First-principles data

gallium aluminum oxide GaAlO3 [R-3, #148], +1.2% biaxial strain in the (10-10) plane by DFT (PBE) -> energy difference ΔE with respect to the unstrained lattice 3.298 meV/atom, mean in-plane normal stress in the tension-positive convention 4.764 GPa
ordered Sn0.2Si0.8C [I-4m2, #119] by PET-MAD-S 1.6 (machine-learned potential) -> single-crystal elastic constant C44 188.3 GPa, Voigt-Reuss-Hill Poisson ratio ν_VRH 0.190, theoretical Vickers hardness (Hv, empirical model) 22.91 GPa, longitudinal acoustic velocity (polycrystalline average) 9.662 km s⁻¹, transverse elastic wave velocity in the polycrystal 5.976 km s⁻¹, Debye characteristic temperature from elastic data 872.3 K
Na3Bi2 [C2/c], +2.4% uniaxial strain along [100] by DFT (PBEsol) -> longest Na bond length in the first coordination shell 4.003 Å, average lateral strain -0.695 %
cesium platinum carbide Cs2PtC2 [P-3m1, #164] by DFT (PBE) -> theoretical density 5.341 g/cm3, mean nearest-neighbour distance 2.257 Å, unit-cell parameter a 5.765 Å, lattice parameter c 5.238 Å, mean distance between the cesium site and the 3 closest atoms 3.374 Å; vs measured: a = 5.63, c = 5.229 Å (diffraction)